Calculated properties

ordered In₀.₅Al₀.₅N (Pna2₁) was studied in r²SCANh, where its computed E_g (direct) equals 2.75 eV, its computed E_g^SOC equals 2.74 eV, its density equals 5.59 g cm⁻³ and its decomposition energy (negative if stable) equals 14 meV per atom. Measurements on In0.5Al0.5N (alloy, wurtzite, P63mc) find an optical gap of 2.56 eV (film, sputtered on sapphire, degenerate n-type 10^20-10^21 cm-3, Burstein-Moss shifted).

Within hybrid DFT (HSE06), CrO₂ (Pnma) is found to have a computed E_g (direct) of 0.80 eV.

Within hybrid DFT (HSE06), PtSe (P4₂/mmc) is found to have a computed E_g (direct) of 1.26 eV and a computed E_g^SOC of 1.07 eV.

CdP₂ (I4₁22) was studied in hybrid DFT (HSE06), where its computed E_g (direct) equals 2.18 eV. As measured, CdP2 (P43212) has a band gap of 2.02 eV (single crystal, 293 K).